First-principles data

PBEsol gives Pb7SSe4Te2 (R-3m) (+1.6% uniaxial strain along [11-20], other dimensions held) (remark: doubtful) an average electron effective mass of 0.12 m_0.
r2SCAN predicts that ZnSiO3 ilmenite (under biaxial strain of -1% in the (10-10) plane) has a total energy per atom referenced to zero strain of 2.386 meV atom⁻¹ and a ⟨σ_∥⟩ (tension positive) of -4.166 GPa.
Experiment gives unstrained Te (P3221) a band gap of 0.33 eV. BLYP gives Te (P3_121) (uniaxially strained by +2.4% along [0001]) a calculated minimum direct band gap of 0.326 eV.
PBEsol gives CuNi2Se6 (C2/m) (uniaxially strained by +2% along [010]) a mean density of states in a window of roughly ±0.2 eV centred on E_F of 0.562 states/eV per atom.
r2SCAN gives CuLaO2 (P6_3/mmc) an E_f of -2.55 eV atom⁻¹.
MS2 predicts that NiPt2La (P4/mmm) has a V/N of 17.1 Å³ per atom.
r2SCAN+D3(BJ) predicts that PtSnTi2S8 (P2/m) (under biaxial strain of +1% in the (001) plane) has a mean density of states in a window of roughly ±0.4 eV centred on E_F of 0.151 states/eV per atom, a total energy per atom referenced to zero strain of 1.921 meV atom⁻¹ and a ⟨σ_∥⟩ (tension positive) of 1.557 GPa.
r2SCAN gives VFeSb2O8F2 (P-1) (keeping the FeVP2O8F2 lattice) a total magnetic moment per atom of 0.29 μ_B/atom.
r2SCAN gives AlSi4Mo5 (P4/mmm) an E_f of -0.03 eV atom⁻¹.
PBEsol gives Ti6Sc2N (Fm-3m) (uniaxially strained by +1.5% along [001]) a mean density of states in a window of roughly ±0.2 eV centred on E_F of 1.293 states/eV per atom, a total energy per atom referenced to zero strain of 0.816 meV atom⁻¹ and a σ_uniaxial (tensile > 0) of 0.983 GPa.
r2SCAN+D3(BJ) predicts that UCs2O4 (I4/mmm) (remark: without LO-TO splitting) has a highest optical phonon frequency at Γ of 670 cm^-1.
revPBE0 predicts that orthorhombic perovskite NbKO3 (+3% [001]/[100] shear strain) (remark: doubtful: the cells may differ in a second way, such as a distortion that only some of them made, so their differences needn't come from the stated change) has a calculated minimum direct band gap of 5.379 eV.
HSE06 predicts that Ge3SnSe2Te2 (P4mm) (uniaxially strained by +1.6% along [110]) has a calculated band gap of 0.60 eV.
r2SCAN predicts that Ti2Mn2VNiAl2 (P-4m2) has a total magnetic moment per atom of 0.89 μ_B/atom.
HSE06 predicts that MnMg6As2 (P-62c) (remark: not the ground state) has a mean density of states in a window of roughly ±0.4 eV centred on E_F of 0.295 states/eV per atom, a spin polarisation near the Fermi level of -43.14 % and a largest local magnetic moment (spin contribution) of 4.307 μB.
LDA gives Pt2CoFe3 (P2/m) (under biaxial strain of -3.6% in the (010) plane) a mean density of states in a window of roughly ±0.2 eV centred on E_F of 0.628 states/eV per atom, a spin polarisation near the Fermi level of -36.98 % and a largest local magnetic moment (spin contribution) of 2.723 μB.
SCAN predicts that CuV2O6 (P-1) has a total magnetic moment per atom of 0.11 μ_B/atom.
PET-OMat-S (machine-learned potential) gives PtTaSi (Pnma) a V/N of 15.3 Å³ per atom.
SCAN gives ZrGeO4 (Cmmm) a hole conductivity effective mass (directional harmonic mean) of 1.711 m_0.
r2SCAN predicts that InNiZrLi (P4/nmm) has an E_f of -0.25 eV atom⁻¹.
In the lab, unstrained ZnGaInO4 (R-3m) shows a band gap of 3.27 eV (powder, optical gap). mBJ predicts that ZnGaInO4 (R3m) (+4.5% [11-20]/[1-100] shear strain) has a calculated band gap of 2.89 eV.
PBEsol+SOC gives SnMo2WSe8 (P3m1) a mean density of states in a window of roughly ±0.4 eV centred on E_F of 0.250 states/eV per atom.
AM05 gives RbCl2 (I4/mmm) (under biaxial strain of +3% in the (110) plane) a total energy per atom referenced to zero strain of 4.516 meV atom⁻¹ and a ⟨σ_∥⟩ (tension positive) of 0.619 GPa.
MACE-MPA-0 (machine-learned potential) gives HfV2C (Cmcm) an isotropic shear modulus μ (Hill approximation) of 72.32 GPa, an isotropic Young's modulus in the Voigt–Reuss–Hill (VRH) scheme of 189.9 GPa, a Hill-averaged Poisson ratio of 0.313, a longitudinal acoustic velocity (polycrystalline average) of 5.297 km s⁻¹, a v_t (polycrystal) of 2.762 km s⁻¹ and a Debye temperature (elastic) of 393.3 K.